r²SCAN gives TiMnRhPt (F-43m) an unscreened Drude plasma frequency ħω_p of 4.48 eV, a lowest plasmon energy ħω_pl of 12.11 eV, an absorptance averaged over the solar spectrum in the opaque limit of 44 %, a VLT (10 nm film) of 19 % and a mean interband ε″ (800–2500 nm) of 28.
r²SCAN gives Nb5Ru10ZnB4 (P4/m) an unscreened Drude plasma frequency ħω_p of 3.36 eV, a smallest principal Drude plasma energy ħω_p of 2.35 eV, an absorptance averaged over the solar spectrum in the opaque limit of 45 %, a VLT (10 nm film) of 12 %, a hyperbolic window width of 0.00 eV and a mean interband ε″ (800–2500 nm) of 18.
r²SCAN predicts that ordered Ta0.5Nb1.5GaC (P3m1) has an unscreened Drude plasma frequency ħω_p of 4.63 eV, a smallest principal Drude plasma energy ħω_p of 2.82 eV, a lowest plasmon energy ħω_pl of 20.11 eV, an absorptance averaged over the solar spectrum in the opaque limit of 47 %, a VLT (10 nm film) of 24 % and a hyperbolic window width of 0.00 eV.
r²SCAN predicts that MoCoIr2 (Ama2) has a DOS(EF) of 0.52 per eV per atom.
r²SCAN gives Y5Cu2Ga (I4/mcm) a number of 4d electrons per yttrium atom in filled states of 2.1, a mean energy of the filled yttrium 4d states measured from the Fermi level of -1.46 eV, a number of 3d electrons per copper atom in filled states of 9.7, a mean energy of the filled copper 3d states measured from the Fermi level of -3.36 eV, a number of 4s electrons per gallium atom in filled states of 1.2 and a mean energy of the filled gallium 4s states measured from the Fermi level of -6.09 eV.
r²SCAN predicts that KPbBrF2 (Cmcm) has an EFG tensor eigenvalue Vzz for K of 1.00 ×10²¹ V/m², an EFG asymmetry (K) of 0.33, an unsigned quadrupole coupling constant (QCC) of K of 1.46 MHz, a highest NQR transition frequency for K of 0.740 MHz, an EFG tensor eigenvalue Vzz for Pb of -9.27 ×10²¹ V/m² and an EFG asymmetry (Pb) of 0.74.
r2SCAN+rVV10 gives SrCaCdAsP (Cmc21) an EFG tensor eigenvalue Vzz for Sr of 3.22 ×10²¹ V/m², an EFG asymmetry (Sr) of 0.21, an unsigned quadrupole coupling constant (QCC) of Sr of 23.7 MHz, a highest NQR transition frequency for Sr of 3.94 MHz, an EFG tensor eigenvalue Vzz for Ca of 1.49 ×10²¹ V/m² and an EFG asymmetry (Ca) of 0.42.
r²SCAN gives Zr4CoP (P4/mcc) a D_calc of 6.78 g/cc.
r2SCAN+U+rVV10 gives Fe2TcBr8 (C2/m) a number of 3d electrons per iron atom in filled states of 6.2, a centroid of the occupied Fe 3d PDOS (E_VBM = 0) of -3.77 eV, a number of 4d electrons per technetium atom in filled states of 5.3, a centroid of the occupied Tc 4d PDOS (E_VBM = 0) of -3.12 eV, a number of 4p electrons per bromine atom in filled states of 5.4 and a centroid of the occupied Br 4p PDOS (E_VBM = 0) of -2.21 eV.
r2SCAN+rVV10 gives InSn5Te6 (C2/m) a number of 5s electrons per tellurium atom in filled states of 1.8, a mean energy of the filled tellurium 5s states measured from the Fermi level of -11.49 eV, a number of 5p electrons per tellurium atom in filled states of 4.3 and a mean energy of the filled tellurium 5p states measured from the Fermi level of -3.03 eV.
r2SCAN+U gives Na2U2O5F2 (I4/mmm) a number of 6d electrons per uranium atom in filled states of 1.5, a centroid of the occupied U 6d PDOS (E_VBM = 0) of -3.85 eV, a number of 5f electrons per uranium atom in filled states of 2.5, a centroid of the occupied U 5f PDOS (E_VBM = 0) of -1.57 eV, a number of 2p electrons per oxygen atom in filled states of 4.6 and a centroid of the occupied O 2p PDOS (E_VBM = 0) of -2.73 eV.
r²SCAN gives tin-119 Mössbauer spectra of Y3SnB (Pm-3m) an isomeric shift of Sn referred to CaSnO3 or SnO2 of 1.68 mm/s and a Mössbauer quadrupole splitting of tin of 0.00 mm/s.
r²SCAN predicts that K2MnH5 (P4/mmm) has a ΔEf of -0.21 eV/atom.
r²SCAN predicts that Cu5ZnIn2 (P4/mmm) has a DOS(EF) of 0.22 per eV per atom.
HSE06 predicts that Cs2Rb3KH6 (C2/m) has a calculated band-gap energy of 3.59 eV.
r²SCAN gives Ti2Ta5Nb5 (C2/m) a net spin moment of 0.00 μB/atom.
r²SCAN predicts that Sc3MgPt4 (P4/mmm) has a number of 3d electrons per scandium atom in filled states of 1.8, a mean energy of the filled scandium 3d states measured from the Fermi level of -3.14 eV, a number of 5d electrons per platinum atom in filled states of 9.1 and a mean energy of the filled platinum 5d states measured from the Fermi level of -3.72 eV.
r²SCAN predicts that Sc2MgAg (P4mm) has a calculated band-gap energy of 0.00 eV.
r²SCAN gives Ba13In2 (P-1) a largest sphere-integrated spin magnetisation of 0.19 μB.
r²SCAN predicts that SrCuHg2F8 (P-1) has a net spin moment of 0.08 μB/atom.
r2SCAN+rVV10 predicts that ordered MgBr0.5Cl1.5 (R-3m) has an average QTAIM atomic volume of Mg of 5.5 Å3, an average QTAIM atomic volume of Br of 35.9 Å3 and an average QTAIM atomic volume of Cl of 30.9 Å3.
r²SCAN predicts that calcite-type scandium borate has an unsigned quadrupole coupling constant (QCC) of B of 2.72 MHz, a highest NQR transition frequency for B of 1.36 MHz, an EFG tensor eigenvalue Vzz for O of -5.71 ×10²¹ V/m², an EFG asymmetry (O) of 0.89, an unsigned quadrupole coupling constant (QCC) of O of 3.53 MHz and a highest NQR transition frequency for O of 0.953 MHz.
r2SCAN shifted to the HSE06 gap predicts that NdGaO3 (Pnma) has a refractive index extrapolated to infinite wavelength of 2.03, an electronic dielectric constant of 4.13, a real refractive index (589 nm) of 2.07, an optical birefringence (λ → ∞) of 0.033, a birefringence (λ = 589 nm) of 0.035 and an Abbe value of 46. In experiments on NdGaO3 (Pnma), the electronic permittivity is 4.04 (along a, polarized infrared reflectance).
r²SCAN predicts that TiAgAl (Cmcm) has an average QTAIM atomic volume of Ti of 12.6 Å3, an average QTAIM atomic volume of Ag of 20.5 Å3 and an average QTAIM atomic volume of Al of 15.9 Å3.